DFT results

| Compound | Space group | System | Method | Remark | Result | expt. |
|---|---|---|---|---|---|---|
| SrOF | C2/m, no. 12 | - | r²SCAN+D3(BJ) | doubtful | directionally averaged hole effective mass (harmonic mean) 9.225 m0 | - |
| W3VSi2C6 | P3m1 | - | mBEEF | - | N(E) within ~0.4 eV of E_F 0.476 states/eV per atom | - |
| Nb11Ni | Immm, no. 71 | - | DFT-PBEsol | - | lowest zone-center optical phonon frequency (negative if imaginary) 112.6 cm^-1 | - |
| Ti2Pt2SnSi | P-4m2 | - | DFT-PBEsol | - | atomic volume 18.0 Å³/atom | - |
| B7NP6 | R3, no. 146 | lattice fixed to that of B7NAs6 | DFT-HSE06 | - | calculated minimum direct band gap 3.459 eV | - |
| HfTiSn | I4mm, no. 107 | - | PET-OMat-S (machine-learned potential) | without LO-TO splitting | highest Γ-point phonon frequency 217 cm^-1 | - |
| VAgZn2 | P4/mmm, no. 123 | lattice fixed to that of VAgAl2 | WC | - | N(E) within ~0.2 eV of E_F 0.626 states/eV per atom; average band velocity magnitude at E_F 3.915 10⁵ m/s | - |
| CaIrRuSn2 | I-4m2, no. 119 | - | HISS+SOC | without LO-TO splitting | highest Γ-point phonon frequency 252 cm^-1 | - |
| CsRbBr2F2 | I4mm, no. 107 | - | r²SCAN+D3(BJ) | - | directionally averaged hole effective mass (harmonic mean) 2.423 m0 | - |
| Y2CoGe3 | Cm | - | DFT-HSE06 | - | N(E) within ~0.2 eV of E_F 0.387 states/eV per atom | - |
| BaSb2O6 | Pbam, no. 55 | - | DFT-HSE06 | - | calculated density 6.467 g cm⁻³; avg. NN distance r_NN 2.042 Å; a-axis lattice constant 6.069 Å; lattice parameter b 10.33 Å; c-axis length 3.906 Å; ⟨d_NN⟩ (Sb site, 6-fold coordination) 1.983 Å | - |
| LaYSc2Au4Ga4 | C2/m, no. 12 | - | vdW-DF2 | - | atomic volume 22.4 Å³/atom | - |
| TiIrRuCu | Pmmm | - | DFT-HSE06 | - | N(E) within ~0.2 eV of E_F 0.603 states/eV per atom; average band velocity magnitude at E_F 4.660 10⁵ m/s | - |
| Ti2TaIn | P4/mmm, no. 123 | - | DFT-PBEsol | without LO-TO splitting | highest Γ-point phonon frequency 254 cm^-1 | - |
| YRuSi | P4/nmm, no. 129 | - | BEEF-vdW | - | E_f -0.81 eV/atom | - |
| In2ZnSiN4 | Pm, no. 6 | - | WC | doubtful: it includes the strain energy of another functional's geometry | E_f -0.29 eV/atom | - |
| KNa3O2 | P-4m2, no. 115 | - | HSE06+BSE | - | E_b (lowest direct exciton) 0.732 eV; lowest optically allowed excitonic transition energy 2.719 eV; BSE refractive index at 589 nm 2.106 | - |
| AlSiS | R-3m, no. 166 | - | r²SCAN+rVV10 | - | atomic volume 21.4 Å³/atom | - |
| KLi3O2 | Pn-3m, no. 224 | - | DFT-PBEsol | - | E_f -1.26 eV/atom | - |
| alpha-N | Pa-3, no. 205 | at 1 GPa | rVV10 | without LO-TO splitting | highest Γ-point phonon frequency 2325 cm^-1 | N2 (Pa-3) at ambient pressure: highest zone-centre phonon 2328 cm⁻¹ (Raman) |
| Al2CS | P-4m2 | - | M11 | - | calculated minimum direct band gap 7.166 eV | - |
| Mg3BN3 | P4/mmm, no. 123 | under biaxial strain of -2% in the (001) plane | PET-MAD-S 1.6 (machine-learned potential) | - | strain energy per atom 8.173 meV/atom; average in-plane stress (tensile positive) -6.393 GPa | - |
| CaCuP | P63/mmc | - | MS1 | - | N(E) within ~0.2 eV of E_F 0.087 states/eV per atom | - |
| Cu2NiI4 | I-42m, no. 121 | - | DFT-HSE06 | - | maximum spin magnetic moment on a single atom 1.448 μ_B | - |